- calcium magnesium oxide Ca3MgO4 [Cmmm]: r2SCAN0 static dielectric constant 16.5 [experiment: Ca3MgO4 (alloy, Fm-3m): static permittivity 10 (film, 15 nm, capacitance-voltage)]
- tin tungsten oxide Sn3WO6 [P1]: DFT-r2SCAN static dielectric constant 30.4